First-principles data

Compound  Symmetry  Case  observed  Theory  Result
Pt8Ge3Si5  Pm  under biaxial strain of -0.5% in the (001) plane  -  GGA-PBEsol  lattice constant a 5.636 Å; lattice constant b 3.607 Å; lattice constant c 12.08 Å; density 12.98 g/cm³; mean distance to the nearest neighbour 2.443 Å; shortest distance from Ge to its first shell of neighbours 2.483 Å
CoAg  P-6m2  -2.4% axial strain in the [11-20] direction  -  DFT-LDA  lattice constant a 2.651 Å; lattice constant c 4.410 Å; density 10.52 g/cm³; mean distance to the nearest neighbour 2.578 Å; shortest distance from Co to its first shell of neighbours 2.578 Å; longest distance from Co to its first shell of neighbours 2.682 Å
CoNi7Si3Ge  Pm  +2.4% uniaxial strain along [001]  -  GGA-PBEsol  lattice constant a 4.902 Å; lattice constant b 3.675 Å; lattice constant c 7.239 Å; density 7.981 g/cm³; mean distance to the nearest neighbour 2.310 Å; shortest distance from Co to its first shell of neighbours 2.292 Å
ZrTiSi2  Pmn21  under biaxial strain of +0.5% in the (001) plane  -  GGA-PBE  lattice constant a 3.746 Å; lattice constant b 6.806 Å; lattice constant c 5.170 Å; density 4.920 g/cm³; mean distance to the nearest neighbour 2.551 Å; shortest distance from Si to its first shell of neighbours 2.450 Å
Fe3Co2Cu7  P-4m2  at 8 GPa  -  GGA-PBEsol  lattice constant a 3.545 Å; lattice constant c 10.38 Å; density 9.293 g/cm³; mean distance to the nearest neighbour 2.450 Å; shortest distance from Co to its first shell of neighbours 2.424 Å; longest distance from Co to its first shell of neighbours 2.507 Å
Cd2ZnS2Se  P3m1  under biaxial strain of +0.75% in the (0001) plane  -  GGA-PBEsol  lattice constant a 4.083 Å; lattice constant c 20.09 Å; density 4.960 g/cm³; mean distance to the nearest neighbour 2.477 Å; shortest distance from S to its first shell of neighbours 2.437 Å; longest distance from S to its first shell of neighbours 2.529 Å
AuAlTeSe  Pmm2  at 6 GPa  -  PBE+D3(BJ)  lattice constant a 3.989 Å; lattice constant b 4.009 Å; lattice constant c 5.277 Å; density 8.471 g/cm³; mean distance to the nearest neighbour 2.620 Å; longest distance from Te to its first shell of neighbours 2.754 Å
PtNiGeSi  Pmc21  -  -  GGA-PBE  lattice constant a 3.548 Å; lattice constant b 6.000 Å; lattice constant c 5.482 Å; density 10.09 g/cm³; mean distance to the nearest neighbour 2.364 Å
WNbS4  P-6m2  under biaxial strain of -0.5% in the (0001) plane  -  PBE+D3(BJ)  lattice constant a 3.208 Å; lattice constant c 12.00 Å; density 6.285 g/cm³; mean distance to the nearest neighbour 2.431 Å; shortest distance from Nb to its first shell of neighbours 2.445 Å; longest distance from Nb to its first shell of neighbours 2.445 Å
SnZrGe2Se8  Pmm2  at 2 GPa  -  PBE+D3(BJ)  lattice constant a 3.641 Å; lattice constant b 5.268 Å; lattice constant c 14.18 Å; density 6.026 g/cm³; mean distance to the nearest neighbour 2.586 Å; shortest distance from Se to its first shell of neighbours 2.488 Å
MnS2  Pa-3  -  MnS2 (hauerite, Pa-3): density = 3.5 g/cm³ (specific gravity of mineral)  GGA-PBEsol  lattice constant a 5.437 Å; density 4.920 g/cm³; mean distance to the nearest neighbour 2.255 Å
AuTe2I  Pmma  under biaxial strain of +1.5% in the (010) plane  AuTe2I (Pmma): a = 12.579, b = 4.056, c = 4.741 Å (diffraction, on the paper's own axes)  r²SCAN  lattice constant a 13.18 Å; lattice constant b 4.061 Å; lattice constant c 4.877 Å; density 7.365 g/cm³; mean distance to the nearest neighbour 2.902 Å; shortest distance from Au to its first shell of neighbours 2.712 Å
AuInSeTe  P3m1  at 6 GPa  -  GGA-PBE  lattice constant a 4.335 Å; lattice constant c 6.959 Å; density 7.601 g/cm³; mean distance to the nearest neighbour 2.601 Å; shortest distance from Te to its first shell of neighbours 2.830 Å; longest distance from Te to its first shell of neighbours 2.867 Å
Rb5Br4I  P4/mmm  at 1.5 GPa  -  GGA-PBE  lattice constant a 9.605 Å; lattice constant c 4.245 Å; density 3.705 g/cm³; mean distance to the nearest neighbour 3.437 Å; mean distance from the Br site to its 11 nearest neighbours 3.739 Å
Sn3GeSi2N8  Pm  +1.5% uniaxial strain along [010]  -  GGA-PBE  lattice constant a 8.299 Å; lattice constant b 3.252 Å; lattice constant c 8.327 Å; density 5.071 g/cm³; mean distance to the nearest neighbour 1.859 Å; shortest distance from N to its first shell of neighbours 1.732 Å
SnP3  R-3m  at 8 GPa  SnP3 (R-3m) at ambient pressure: a = 7.366 Å (XRD), density = 4.1 g/cm³ (273 K)  GGA-PBE  lattice constant a 7.305 Å; lattice constant c 9.653 Å; density 4.726 g/cm³; mean distance to the nearest neighbour 2.329 Å; shortest distance from P to its first shell of neighbours 2.238 Å; longest distance from P to its first shell of neighbours 2.238 Å
ZnCu2  I4/mmm  under biaxial strain of +2% in the (001) plane  -  GGA-PBE  lattice constant a 2.997 Å; lattice constant c 8.504 Å; density 8.370 g/cm³; mean distance to the nearest neighbour 2.542 Å; shortest distance from Zn to its first shell of neighbours 2.557 Å; longest distance from Zn to its first shell of neighbours 2.557 Å
MoCo  R-3m  +0.75% biaxial strain in the (0001) plane  -  GGA-PBE  lattice constant a 2.694 Å; lattice constant c 12.93 Å; density 9.496 g/cm³; mean distance to the nearest neighbour 2.658 Å; shortest distance from Mo to its first shell of neighbours 2.658 Å; longest distance from Mo to its first shell of neighbours 2.694 Å
AgFeZrO4  Pnma  -  -  PBE+U  lattice constant a 9.744 Å; lattice constant b 3.182 Å; lattice constant c 11.61 Å
Mo4Cr2TlO17  P-3m1  -  -  PBE+U  lattice constant a 5.498 Å; lattice constant c 14.37 Å
MgZnO2  P3m1  -1.2% biaxial strain in the (0001) plane  -  GGA-PBEsol  lattice constant a 3.192 Å; lattice constant c 15.92 Å; density 4.317 g/cm³; mean distance to the nearest neighbour 1.964 Å; shortest distance from Zn to its first shell of neighbours 1.965 Å; longest distance from Zn to its first shell of neighbours 1.973 Å
InAlN2  Pmn21  +1.5% biaxial strain in the (001) plane  -  GGA-PBE  lattice constant a 3.373 Å; lattice constant b 5.988 Å; lattice constant c 5.280 Å; density 5.289 g/cm³; mean distance to the nearest neighbour 1.975 Å; shortest distance from In to its first shell of neighbours 2.159 Å
NaLiS2  P63/mmc  -  -  GGA-PBE  lattice constant a 4.181 Å; lattice constant c 10.51 Å; density 1.963 g/cm³; mean distance to the nearest neighbour 2.451 Å; shortest distance from Li to its first shell of neighbours 2.641 Å; longest distance from Li to its first shell of neighbours 2.641 Å
InAl3O6  R3  under biaxial strain of +2.4% in the (0001) plane  -  GGA-PBEsol  lattice constant a 5.083 Å; lattice constant c 13.13 Å; density 4.947 g/cm³; mean distance to the nearest neighbour 1.925 Å; shortest distance from In to its first shell of neighbours 2.091 Å; longest distance from In to its first shell of neighbours 2.303 Å